First-principles data

crystal, space group, system, method, result, experiment
(001)-oriented BaMoS4 surface, #88, slab thickness = 12.2 Å, GGA-PBEsol, conduction band minimum below the vacuum level 4.60 eV, -
InAlP2, #115, -, r2SCAN+D3(BJ), calculated widest DOS gap near the Fermi level E_F 1.762 eV; calculated ε(lowest unoccupied) − ε(highest occupied) 1.762 eV, "In0.5Al0.5P (zincblende random alloy, F-43m): smallest direct gap 2.6 eV (film, low-temperature optical absorption)"